| crystal | symmetry | system | method | result | expt. |
|---|---|---|---|---|---|
| Mo2Si2O7 | C2/m | - | a learned potential, Reuss's bound at 300 K, on a structure that the potential relaxed and DFT didn't | MLIP-predicted bulk modulus (Reuss average) at room temperature 180.0 GPa | - |
| MgTa3N4 | P63/mmc | start: r²SCAN | G₀W₀@r²SCAN | G0W0 electron lifetime at 2 eV 8.6 fs; G0W0 electron inelastic mean free path at 2 eV 4.3 nm; quasihole lifetime at 2 eV from one-shot GW 2.9 fs; G0W0 hole inelastic mean free path at 2 eV 0.6 nm; G0W0 electron inelastic mean free path at 5 eV 0.8 nm | - |
| ScTi4N6 | Cmcm | - | r²SCAN | magnetic moment per atom 0.00 Bohr magnetons per atom | - |
| Cs4GaAlBi4 | Pnma | - | r²SCAN | ε∞ (r2SCAN) 7.46 | - |
| Mn2FeCo2 | I4/mmm | - | r²SCAN | magnetic moment per atom 0.00 Bohr magnetons per atom | - |
| KBa2SrTi2Ta2O12 | P-4m2 | temperature: 300 | PET-MAD, anharmonic (SCPH), on a structure that the potential relaxed and DFT didn't | static ω_min in the supercell (SCPH, ML potential, T = 300 K) 66 cm⁻¹; lowest cell-doubling ω_static (SCPH, 300 K, MLIP) 66 cm⁻¹; lattice anharmonicity σ for thermal plus zero-point displacements at room temperature by SCPH with a machine-learning force field 0.24; F_vib(300 K, SCPH, MLIP) 25.9 meV/atom; minimum T with no imaginary phonon modes (SCPH + MLIP) 0.0 K; MLIP-based SCPH anharmonicity σ at room temperature excluding zero-point fluctuations 0.22 | - |
| MnSnN2 | Pna21 | - | r²SCAN+rVV10 | density 6.02 g/cm^3; formation energy ΔEcp relative to the most competing phases 114 meV/atom; E_coh 4.36 eV/atom | - |
| Bi2Ge4Se5S2 | Cm | - | HSE | theoretical band gap 0.76 eV | - |
| MgInAl2As3Se | Pmm2 | - | HSE | theoretical band gap 1.75 eV | - |
| calcite-type scandium borate | R-3c | temperature: 300, grain: 20 | Boltzmann equation in PET-MAD, on a structure that the potential relaxed and DFT didn't | mean phonon thermal conductivity κph at room temperature from the Peierls-Boltzmann equation with a learned interatomic potential 16.42 W m⁻¹ K⁻¹; lattice thermal conductivity along the most conductive direction at room temperature from the Boltzmann transport equation with a machine-learned potential 17.06 W m⁻¹ K⁻¹; min. principal κL (300 K, BTE, MLIP) 16.10 W m⁻¹ K⁻¹; lattice thermal conductivity anisotropy ratio κ_max/κ_min at room temperature (BTE, machine-learned potential) 1.06; directionally averaged lattice thermal conductivity κL of the isotopically pure crystal at room temperature from the phonon BTE with an ML potential 16.58 W m⁻¹ K⁻¹; average fractional linewidth Γ/ω at room temperature from the phonon BTE with an ML potential 1.25 % | thermal conductivity 23 W/(m K) (along c, 300 K, absolute steady-state longitudinal heat flow) |
| BiGaO3 | R3c | - | GGA-PBEsol | compression modulus 122 GPa | - |
| GaIrSe3 | Pnma | - | r²SCAN+rVV10 | density 6.92 g/cm^3; E_coh 4.26 eV/atom | - |
| ordered Rb0.25K0.75Si2 | P6/mmm | - | r²SCAN | polarization contrast in reflectance at 633 nm 10 points; red-green coordinate a* minus yellow-blue coordinate b* 26 | - |
| Bi3Rh3O11 | P-3m1 | - | Meep, on r²SCAN | ER of the wire-grid polarizer (WGP) at 248 nm 40.6 dB; transmission of the wire grid at 248 nm 42 % | - |
| ordered W0.5Mo0.5Se2 | P-6m2 | carriers: holes | HSE | HSE06 hole effective mass along the lightest direction 0.59 mₑ; maximum effective mass of holes over all directions with the HSE06 hybrid functional 1.31 mₑ; assured HSE06 hole DOS effective mass 0.75 mₑ; valence-band Nv*K* at the HSE06 level 1.1; assured hole Fermi surface complexity factor (HSE06) 1.1; smallest HSE06 direct gap between the top two valence bands near the band edge 0.40 eV | - |
| KPrS2 | R-3m | - | r²SCAN+rVV10 with independent particles and HSE06's gap, at long wavelengths | long-wavelength birefringence in the independent-particle approximation 0.118; static refractive index in the independent-particle approximation 2.17 | - |
| Li10Au3Zn4GaAl2As10 | C2 | - | HSE | formation enthalpy -0.58 eV/atom | - |
| Hf12Ti8Be2Ga5Sb9 | P-62m | - | GGA-PBEsol | atomic volume 18.2 Å^3/atom | - |
| In3S4 | Fd-3m | - | anisotropic Eliashberg theory in r²SCAN | Tc (anisotropic Eliashberg, r2SCAN, any SOC correction included) 13.0 K | - |
| GeSe2 | P42/nmc | - | r²SCAN+rVV10 | density 4.98 g/cm^3; formation energy ΔEcp relative to the most competing phases 26 meV/atom; E_coh 3.41 eV/atom | GeSe2 (orthorhombic): density 4.345 g/cm³; GeSe2 (phase not stated): cohesive energy 3.14 eV per atom (heats of formation) |
| AgMgBeAlTe4 | I-4 | bands: hse06, direction: fastest, kelvin: 300, field: 100, length: 50 | ensemble Monte Carlo (on r²SCAN's valleys corrected by HSE06) | maximum of the electron velocity–field curve 0.88 10⁷ cm/s; field strength at which the electron drift velocity rises to 90% of its maximum 42 kV/cm; drop in electron drift velocity from its peak to its value at twice the peak field 11 %; drift velocity of electrons in an electric field of 100 kV/cm 0.83 10⁷ cm/s; average energy per electron in an electric field of 100 kV/cm 0.163 eV; average electron transit velocity for the first 50 nm traveled in a 100 kV/cm field 0.98 10⁷ cm/s | - |
| MgTa2B6 | R-3m | - | phonons alone in r²SCAN, at 300 K | r2SCAN electron mean free path at room temperature 30.2 nm | - |
| TmZr2Te3 | P-62m | - | r²SCAN+rVV10 | shear modulus of elasticity 60 GPa; tensile modulus 147 GPa | - |
| NbVO5 | Pnma | - | r²SCAN | magnetic moment per atom 0.00 Bohr magnetons per atom | - |
| Na2AgBi | Cmcm | - | r²SCAN+rVV10 | magnetic moment per atom 0.00 Bohr magnetons per atom | - |
| Tl2SeS | Fmmm | temperature: 600, bands: hse06, carriers: holes, doping: 19 | strained cells' stresses (r²SCAN+rVV10) | longitudinal elastic stiffness given to AMSET 52 GPa | - |
| TlSnO3 | Pm-3m | - | r²SCAN+rVV10 | magnetic moment per atom 0.00 Bohr magnetons per atom | - |
| CdInGaSnN4 | Pc | - | r²SCAN+rVV10 | atomic volume 14.3 Å^3/atom | - |
| paracelsian (barium aluminosilicate) | - | - | r²SCAN | atomic volume 14.4 Å^3/atom | volume 14.31 Å³/atom (diffraction) |
| Te4S | P3221 | - | r²SCAN+rVV10 | atomic volume 32.0 Å^3/atom | - |
| Ba3AlN3 | P-1 | - | r²SCAN | atomic volume 20.2 Å^3/atom | - |
| Li2Rh3Si5 | Ibam | - | r²SCAN | hyperbolic bandwidth 0.00 eV; CIELAB chroma C*ab 5; L* 73; colour coordinate a* 4; color coordinate b* 3; smallest eigenvalue of the plasma frequency tensor 2.10 eV | - |